Mg5O4Te (Cmcm, orthorhombic)
functional: r2SCAN
ΔE_f: -2.42 eV per atom

CuY2LiSe4 (R3m, rhombohedral)
functional: r2SCAN
net magnetic moment μ: 0.00 μ_B/atom

WNa6N4 (P63mc, hexagonal)
functional: r2SCAN
ΔE_f: -0.45 eV per atom

cubic perovskite TaSrO3 (Pm-3m, cubic)
functional: r2SCAN
average volume per atom: 13.1 Å^3/atom

Sn2MnVSb2 (F222, orthorhombic)
functional: r²SCAN+rVV10
average volume per atom: 20.5 Å^3/atom

Co2K3Se3F (Amm2, orthorhombic)
functional: r²SCAN+rVV10
average volume per atom: 26.9 Å^3/atom

CdI2-type GeI2(01-12) (P-3m1, trigonal)
functional: r²SCAN+rVV10
surface energy γ: 0.20 J/m2

Sb7Te (R3m)
functional: r²SCAN+rVV10
B_0: 37 GPa

HgMgTe2 (F-43m, cubic)
functional: r²SCAN+rVV10
ΔE_f: -0.58 eV per atom

KBe6IBr12 (R-3)
functional: r²SCAN+rVV10
computed bandgap: 3.57 eV

YBi2ScO8 (P2/c)
functional: r²SCAN+rVV10
ΔE_f: -2.22 eV per atom

Sc9K2CsTe12 (P-31m, trigonal)
functional: r²SCAN+rVV10
ΔE_f: -1.41 eV per atom

CaK2SiO4 (Pca21, orthorhombic)
functional: r2SCAN
average volume per atom: 16.2 Å^3/atom

MoMgCa2O6(010) (P21/c, monoclinic)
functional: r2SCAN
ionization energy: 6.49 eV

α-LiAlO2 (R-3m), F on O's site
functional: the study of a defect in HSE06 (on r²SCAN's structures)
HSE06 dopant donor ionization energy E_C − E_D: 1.65 eV
E_A − E_VBM of the defect (HSE06): 6.77 eV
deepest defect level from the nearest band edge (HSE06): 1.65 eV

K2Ag(HF2)I2 (C2221)
functional: HSE06
computed smallest direct gap: 3.79 eV
computed band gap with SOC: 3.50 eV

InScO3 (R3c, rhombohedral)
functional: r2SCAN
B_0: 182 GPa

YCsTe4(001) (I4/mcm, tetragonal)
functional: r²SCAN+rVV10
surface energy γ: 0.34 J/m2

Be3N2 (Pn-3m, cubic)
functional: r2SCAN
net magnetic moment μ: 0.00 μ_B/atom

MgSe (Cmc21, orthorhombic)
functional: r2SCAN
net magnetic moment μ: 0.00 μ_B/atom

NaK2 (P42/mnm, tetragonal)
functional: r2SCAN
ΔE_f: 0.02 eV per atom

CrGeTe3 (R-3)
functional: r²SCAN+rVV10
largest local moment: 3.20 μB
J_s: 0.25 T
energy gain of the FM state over the most stable alternative spin configuration: 2 meV per magnetic atom
experiment: ordered moment = 3 μB (layered van der Waals crystal, ferromagnetic, single crystal, for Cr, 10 K, magnetization), saturation moment per atom = 0.6 μB (layered van der Waals honeycomb, single crystal, 2 K, isothermal magnetization)

Bi2Tc6Zr8SrBa (Pmma, orthorhombic)
functional: r2SCAN
volumetric mass density: 7.84 g/cc
formation energy with respect to competing phases: 4 meV per atom
cohesive energy: 5.62 eV per atom
density of states at the Fermi level: 0.60 per eV per atom

hcp Mg (P63/mmc)
functional: PBEsol
B_0: 38 GPa
experiment: bulk modulus = 36.9 GPa (extrapolated to 0 K)

MoW18NS34 (P3m1, trigonal)
functional: r²SCAN+rVV10
remark: the magnetic order is undecided
net magnetic moment μ: 0.06 μ_B/atom

CuRhY2As2(010) (Pmmn, orthorhombic)
functional: r2SCAN
surface energy γ: 1.40 J/m2

delta′-SrSiO3
functional: r²SCAN (on a learned potential's structures, which DFT didn't relax again where its forces were small, with any size correction from that potential's own relaxations)
interstitial Cu migration barrier along the lowest-energy path: 1.05 eV

TaAg3Te3Se (R3m, rhombohedral), H interstitial (H_i)
functional: the study of a defect (r²SCAN, against HSE06's band edges)
defect formation enthalpy at mid-gap E_F under the growth conditions most favourable to the defect: 1.82 eV

CuLaGe (P-6m2, hexagonal)
functional: r2SCAN
net magnetic moment μ: 0.00 μ_B/atom

NiSi2 (Fm-3m), (110) surface, sites: 2
functional: RPA, on RPBE's structures
RPA adsorption energy of CO: -0.91 eV

AlNdO3(112) (I4/mcm, tetragonal)
functional: r2SCAN
surface energy γ: 1.76 J/m2

ZnCa2N2 (I4/mmm, tetragonal)
functional: r2SCAN
shear modulus G: 49 GPa
E-modulus: 124 GPa